Crystal; Symmetry; Case; Functional; Volume [Å³/atom]; lab value
rock-salt ZnO; Fm-3m; -; rev-vdW-DF2; 10.0; ZnO (P63mc): volume 11.90 Å³/atom (293 K, diffraction)
As2 In6 P3 Sb1; P3m1, #156; -; r2SCAN; 28.2; -
CdTiTeO6; P312; -; r2SCAN; 12.3; -
Cu1 F2 Na1; R-3m, #166; -; r2SCAN; 13.7; -
Ta1 W2; Cmcm, #63; -; HSE06; 16.4; -
BeCdGe2P4; I-4; -; LDA; 19.1; -
Al4 N3 P1; P3m1, #156; at p = 12 GPa; HSE06; 11.6; -
VPd2; Immm; -0.8% uniaxial strain along [001]; mBEEF; 13.9; unstrained VPd2 (Immm): volume 14.18 Å³/atom (diffraction)
Ga2S2Se; I41md; -; PBEsol; 24.4; -
zinc-blende BeSe; F-43m; at 20 GPa; r2SCAN+D4; 14.3; -
MgSn3S2Se2; R3m; -; HSE06; 24.5; -
TaPd2Pt; P4/mmm; -; HSE06; 15.3; -
Ge2 Ir3 La1; P6/mmm, #191; -; MS-PBEl; 17.4; -
B1 Pt1; Cmcm, #63; -; r2SCAN+rVV10; 10.7; B1 Pt1 (P63/mmc): volume 9.91 Å³/atom (diffraction)
Ag3 In2 Sc1 Te6; C2, #5; -; LDA; 31.9; -
As1 Cs5 Cu1 Sb1; R3m, #160; -; optPBE-vdW; 42.8; -
ordered RbNaSe0.5Te0.5; P4mm, #99; -; r2SCAN; 34.2; -
ordered Hf2.5Zr0.5C; C2/m, #12; -; PBEsol; 17.9; -
C4 Ta1 Ti4; I4/m, #87; -; LDA; 11.0; -
1T-VSe2; -; -; r2SCAN+D3(BJ); 20.3; -
Al1 Cs1 Si1; P63/mmc, #194; -; r2SCAN; 32.7; -
Ge2 Hf1 Ni2; I4/mmm, #139; -; HSE12s+SOC; 14.4; -
Hf1 Zr2; P6/mmm, #191; biaxial ε_∥ = -1.5%, (0001) plane; r2SCAN; 22.1; -
K4 O3 Pd2 S3; Cm, #8; -; r2SCAN; 19.4; -
ordered In0.2Al0.8P; Imm2, #44; -; r2SCAN; 21.5; -
In3Ga5Sb8; I-4m2; -; PBEsol; 30.8; -
ordered Sn0.5Ge0.5; P63mc, #186; -; PET-MAD-S 1.6 (machine-learned potential); 29.1; -
Ag1 Al1 Zr2; Pmm2, #25; -; PBEsol; 19.0; -
ordered Cd0.8Zn0.2S0.4Te0.6; R3m, #160; -; HSE06; 29.9; -
VWCuPt; Pmmm; -; PET-OMat-S (machine-learned potential); 14.1; -
La1 O1 Pb1; P4/nmm, #129; -; r2SCAN; 24.3; -
TiZrTaSe6; P3m1; -; rVV10; 23.7; -